Q: What does PBE+D3(BJ) give for BiGaSe2Te in R3m?
A: The volume per atom is 26.6 Å3/atom.

Q: What does MACE-MPA-0 (machine-learned potential) give for TiPt2NiSi4 in Pm?
A: The volume per atom is 14.6 Å3/atom.

Q: What does r2SCAN give for tetragonal ordered Sr₀.₅Ca₀.₅Te in No. 123?
A: The volume per atom is 35.2 Å3/atom.

In the lab, CsGeI3 (R3m) shows a volume of 42.79 Å³/atom (293 K, diffraction).
Task: estimate the PET-OMat-S (machine-learned potential) result for tetragonal cesium germanium triiodide (CsGeI₃) in No. 127.
Answer: volume per atom 43.4 Å3/atom

Measurements on MoN (P63mc) find a volume of 10.01 Å³/atom (diffraction).
Q: What does MACE-MPA-0 (machine-learned potential) give for δ-molybdenum mononitride in No. 186?
A: The volume per atom is 9.9 Å3/atom.

Q: What does PBE give for tetragonal HfZr₃Au₆In₆ in No. 121 ((001)-plane biaxial strain: -0.8%)?
A: The volume per atom is 20.3 Å3/atom.

Q: What does r2SCAN give for rhombohedral In₅ScN₆ in No. 146?
A: The volume per atom is 15.4 Å3/atom.

Q: What does PBEsol give for orthorhombic CaMgF₄ in No. 65 (uniaxially strained by +2.4% along [100])?
A: The volume per atom is 13.4 Å3/atom.

As measured, unstrained CdSe (P63mc) has a volume of 28.05 Å³/atom (diffraction).
Q: What does PBE+D3(BJ) give for wurtzite cadmium selenide in No. 186 ((0001)-plane biaxial strain: +1.2%)?
A: The volume per atom is 28.8 Å3/atom.

Task: estimate the PBEsol result for VTaC2 in P-6 (at 20 GPa).
Answer: volume per atom 9.7 Å3/atom

Task: estimate the PET-OMat-S (machine-learned potential) result for RbCs3BrICl2 in P4/mmm.
Answer: volume per atom 49.1 Å3/atom

Q: What does MACE-MPA-0 (machine-learned potential) give for trigonal In₆NP₃Sb₂ in No. 156?
A: The volume per atom is 27.5 Å3/atom.